Simulation summary

Formula, Symmetry, Case, Functional, Remark, EA [eV], measured
WSSe, -, isolated sheet, revTPSS, doubtful, 3.95, -
orthorhombic PbSe, Cmcm, "isolated sheet, number of layers: 1", PBE0@PBE, -, 2.64, PbSe (Fm-3m): electron affinity 4.2 eV
ScCl3, -, isolated sheet, r²SCAN, -, 4.18, -
CuPt-ordered In0.5Ga0.5As, R3m, "(11-20) facet, slab thickness = 8.3 Å", GGA-PBEsol, -, 3.94, -
CdZnTe2, -, "(110) film, about 9 Å thick, with Se for the outermost Te", revPBE, -, 3.97, -
Sc2O3, -, "film with its surfaces parallel to the (0001) planes, film thickness ~7 Å", WC, -, 3.61, -
Y2Sc2InN5, I4/mmm, "(110) surface, 4.8 Å film", DFT-LDA, -, 2.79, -
tetragonal ordered Ga0.8Al0.2As, I-4, "(100) facet, slab thickness = 9.0 Å", GGA-PBEsol, -, 4.08, -
hexagonal-diamond Ge, -, "(11-20) facet, H-terminated 6.0 Å slab", DFT-LDA, -, 3.03, -
W2Mo2S5Se3, -, "substitutional I impurity at the Se site (ISe) (site 2 of 3) in a sheet, 16.7% I substitution", LAK, doubtful, 3.58, -
rhombohedral ordered PbS0.5Se0.5, R3m, "(11-20) facet, slab thickness = 8.4 Å", TPSS, -, 3.32, -
α-GeSe, Pnma, "isolated sheet, number of layers: 1", DFT-LDA, -, 3.69, GeSe (Pnma): electron affinity 4.27 eV (ionisation energy less the band gap)